When Bi1 O4 V1 in Cmce, no. 64 is calculated with r2SCAN, the density ρ is 7.62 g/cc and the energy of cohesion is 4.92 eV atom⁻¹. Experiment gives Bi1 O4 V1 (pucherite, Pbcn) a density of 6.63 g/cm³ (calculated from unit cell, X-ray).
We ran r2SCAN on B4 Mg2 O10 Zr1 in Pc, no. 7 and found that its density ρ is 4.02 g/cc, its energy above the lowest-energy combination of other phases is 22 meV/atom and its energy of cohesion is 6.58 eV atom⁻¹.
We ran r²SCAN+U on Fe2 Mg1 Mo2 Ni1 O8 in C2/m, no. 12 and found that its highest magnetic moment on any atom is 3.74 μ_B, its saturation magnetization is 0.15 T and its energy gain of the FM state over the most stable alternative spin configuration is -213 meV per magnetic atom.
When Fe2Ti8O19 in Amm2 is calculated with r²SCAN+U, the theoretical minimum vertical gap between the valence and conduction bands is 1.84 eV.
We ran PBEsol on Co1 Ni2 P1 in I-4, no. 82 and found that its density ρ is 8.29 g/cc and its density of states at the Fermi energy is 0.85 per eV per atom.
We ran r2SCAN on Ca1 F2 O1 Pt1 in Pmm2, no. 25 and found that its net magnetic moment μ is 0.00 μB/atom.
When O2 Sb1 in Cc, no. 9 is calculated with r2SCAN, the net magnetic moment μ is 0.00 μB/atom.
We ran r2SCAN on Co2 Ge1 Sn2 in Pmma, no. 51 and found that its E_f is 0.05 eV atom⁻¹.
We ran r²SCAN+rVV10 on As4 Cl2 O12 Sr3 in P-3, no. 147 and found that its mean atomic volume is 15.3 A^3/atom.
We ran r2SCAN on O1 Zr3 in P6_3/mmc, no. 194 and found that its mean atomic volume is 18.1 A^3/atom. Measurements on O1 Zr3 (R-3c) find a volume of 17.83 Å³/atom (diffraction).
When Be3(BO3)(CO3)(OH) in P1, no. 1 is calculated with HSE06, the E_f is -2.26 eV atom⁻¹.
When Hg1 Pd3 Te4 in P-3m1, no. 164 is calculated with r²SCAN+rVV10, the G is 7 GPa and the Young's modulus is 19 GPa.